At the B3LYP, Reuss's bound, as under hydrostatic pressure level, monoclinic ZnWO4 shows a B0 of 119 GPa. Measurements on it find a bulk modulus of 145 GPa (wolframite, powder, high-pressure x-ray diffraction).
At the RPBE level, beta-PdH shows a B0 of 159 GPa. Experiment gives PdH (Fm-3m) a bulk modulus of 147 GPa (X-ray diffraction to 100 GPa).
At the PET-OMat, Reuss's bound at 300 K, on a structure that the potential relaxed and DFT didn't level, Fe4O5 (Cmcm) shows a B0 of 153 GPa. In experiments on Fe4O5 (Cmcm), the bulk modulus is 188 GPa (high-pressure Fe4O5, powder, 300 K, synchrotron XRD in diamond-anvil cell).
At the revTPSS, Reuss's bound, as under hydrostatic pressure level, hcp Cd (P63/mmc) shows a B0 of 56 GPa. In the lab, Cd (P63/mmc) shows a bulk modulus of 42 GPa (powder, high-pressure X-ray diffraction to 174 GPa).
At the r2SCAN+D4 level, V2GeC MAX phase shows a B0 of 201 GPa. Experiment gives it a bulk modulus of 165 GPa (MAX phase).
According to r2SCAN+D4, rutile CoF2 has a B0 of 121 GPa. In experiments on it, the bulk modulus is 110.41 GPa (rutile, 298 K, adiabatic, Hill average from single-crystal elastic constants, ultrasonic pulse).
According to optB88-vdW, hexagonal ZnS has a B0 of 71 GPa. When it is measured, the bulk modulus is 76 GPa (single crystal).
At the RPBE level, MnP-type NiSi shows a B0 of 157 GPa. When it is measured, the bulk modulus is 165 GPa (powder, 300 K, synchrotron X-ray diffraction in a diamond anvil cell).
According to MS2, NbSe3 (P21/m) has a B0 of 28 GPa.
According to r2SCAN+rVV10, cubic V3Si has a B0 of 210 GPa. Experimentally, it has a bulk modulus of 176.37 GPa (298 K, adiabatic).
At the optB88-vdW level, KTP-type RbTiO(PO4) shows a B0 of 86 GPa.
At the revPBE+D3 level, chalcopyrite CuInSe2 (I-42d) shows a B0 of 62 GPa. In the lab, it shows a bulk modulus of 75 GPa.
According to BEEF-vdW, CaGeO3 perovskite (Pnma) has a B0 of 158 GPa. In the lab, CaGeO3 (Pnma) shows a bulk modulus of 194 GPa (GdFeO3-type perovskite, isothermal, from high-pressure compression).
At the revPBE level, Co3Al2Si3O12 garnet shows a B0 of 132 GPa.
At the vdW-DF2 level, CrAs (Pnma) shows a B0 of 80 GPa.
According to vdW-DF2, Reuss's bound, as under hydrostatic pressure, hexagonal GaS has a B0 of 24 GPa. Experimentally, GaS (P63/mmc) has a bulk modulus of 37 GPa.
According to LAK, HoPO4 (I41/amd) has a B0 of 154 GPa. When it is measured, the bulk modulus is 152 GPa (zircon, single crystal, 300 K, high-pressure single-crystal XRD).
According to vdW-DF-cx, spinel MnV2O4 has a B0 of 174 GPa.
According to vdW-DF3-opt2, Reuss's bound, as under hydrostatic pressure, LiN3 (C2/m) has a B0 of 36 GPa. In the lab, it shows a bulk modulus of 19.1 GPa (equation of state).
According to RPBE, hcp Zn (P63/mmc) has a B0 of 55 GPa. Measurements on it find a bulk modulus of 59.8 GPa (hcp, isothermal).
According to PBE0, LaRu4P12 (Im-3) has a B0 of 186 GPa. When LaRu4P12 (Im-3) is measured, the bulk modulus is 170 GPa (synchrotron powder XRD in diamond anvil cell to 10 GPa).
According to revPBE, CaMgSi2O6 diopside has a B0 of 88 GPa. Experimentally, CaMgSi2O6 (C2/c) has a bulk modulus of 114 GPa (298 K, adiabatic).
At the BLYP, Reuss's bound, as under hydrostatic pressure level, tetragonal zircon BiVO4 (I41/amd) shows a B0 of 96 GPa. As measured, BiVO4 (C2/c) has a bulk modulus of 150 GPa.
According to revPBE, C15 TaV2 (Fd-3m) has a B0 of 190 GPa. As measured, it has a bulk modulus of 194 GPa (C15, 298 K).
At the PBE+D3 level, monoclinic CuMnO2 shows a B0 of 117 GPa. In experiments on it, the bulk modulus is 116 GPa (monoclinic distorted delafossite, powder, synchrotron XRD in diamond anvil cell).
At the rVV10 level, antifluorite Be2C shows a B0 of 199 GPa.
According to PET-OMat, Reuss's bound at 300 K, on a structure that the potential relaxed and DFT didn't, rutile FeF2 (P42/mnm) has a B0 of 86 GPa. As measured, it has a bulk modulus of 99.6 GPa (rutile, isothermal, ultrasonic).
According to BEEF-vdW, ZrSiS (P4/nmm) has a B0 of 122 GPa. Experimentally, it has a bulk modulus of 141 GPa (tetragonal PbFCl-type, high-pressure synchrotron XRD).
At the PBEsol level, rock-salt HfC (Fm-3m) shows a B0 of 249 GPa. As measured, HfC (Fm-3m) has a bulk modulus of 243 GPa (rock salt, single crystal, from measured single-crystal elastic constants).
At the PBE+D3 level, filled skutterudite CeFe4P12 (Im-3) shows a B0 of 175 GPa. When it is measured, the bulk modulus is 162 GPa (filled skutterudite, high-pressure X-ray diffraction).
According to RPBE, rock-salt EuTe (Fm-3m) has a B0 of 28 GPa. As measured, EuTe (Fm-3m) has a bulk modulus of 35.7 GPa (77.6 K).
According to rev-vdW-DF2, Ba2YCu3O7 (Pmmm) has a B0 of 123 GPa. When it is measured, the bulk modulus is 114.8 GPa (single crystal, high-pressure X-ray diffraction).